{"compound": "BePSb₃Sn₂Zn", "space_group": "No. 1", "method": "r2SCAN meta-GGA", "V/N [Å³/atom]": 27}
{"compound": "CaLaIr", "space_group": "I4mm", "method": "r2SCAN meta-GGA", "remark": "doubtful", "density of electronic states g(E) within roughly 0.2 eV on either side of the Fermi level [states/eV per atom]": 0.627, "average band velocity magnitude at EF [10⁵ m/s]": 2.429}
{"compound": "Al2GaN3", "space_group": "P-3m1", "expt.": "Al2GaN3 (alloy, P63mc): band gap = 4.87 eV (film, optical transmittance and reflectance)", "method": "DFT-LDA", "calculated minimum direct energy gap [eV]": 4.014}
{"compound": "BaZnGa₃ intermetallic", "space_group": "No. 107", "method": "HSE06 hybrid DFT", "remark": "without LO-TO splitting", "highest phonon wavenumber at q = 0 (without LO–TO splitting) [1/cm]": 181}
{"compound": "TaZnGaMg intermetallic", "space_group": "No. 119", "method": "HISS", "elastic Debye temperature θD [K]": 342.3}
{"compound": "zirconium tungsten sulfide (ZrWS₄)", "space_group": "No. 8", "method": "vdW-DF3-opt1", "V/N [Å³/atom]": 19}
{"compound": "C₃Si₂Ti", "space_group": "No. 186", "method": "WC", "remark": "doubtful: it includes the strain energy of another functional's geometry", "heat of formation [eV/atom]": -0.1}
{"compound": "Hg₃S₂Te₂Zn", "space_group": "No. 25", "system": "+2.4% biaxial strain in the (001) plane", "method": "DFT (PBEsol)", "energy relative to the unstrained structure [meV atom⁻¹]": 4.585, "mean in-plane normal stress in the tension-positive convention [GPa]": 1.080}
{"compound": "ordered Ga₀.₅Al₀.₅N", "space_group": "No. 160", "system": "-1% biaxial strain in the (10-10) plane", "method": "DFT (PBEsol)", "remark": "without LO-TO splitting", "highest phonon wavenumber at q = 0 (without LO–TO splitting) [1/cm]": 792}
{"compound": "MgScAg₄ intermetallic", "space_group": "No. 216", "method": "PET-OMat-S (machine-learned potential)", "heat of formation [eV/atom]": -0.1}
{"compound": "Ge3S5Se", "space_group": "Cm", "system": "+3% biaxial strain in the (001) plane", "method": "r²SCAN+rVV10", "remark": "without LO-TO splitting", "highest phonon wavenumber at q = 0 (without LO–TO splitting) [1/cm]": 383}
{"compound": "potassium europium bismuth sulfide (K₃EuBi₂S₆)", "space_group": "No. 12", "method": "DFT (PBEsol)", "density of electronic states g(E) within roughly 0.4 eV on either side of the Fermi level [states/eV per atom]": 0.774, "DOS spin polarization near EF [%]": 76.54, "GH [GPa]": 22.71, "isotropic Young's modulus in the Voigt–Reuss–Hill (VRH) scheme [GPa]": 57.53, "largest local spin magnetic moment μ_spin [Bohr magnetons]": 6.378, "νH": 0.266}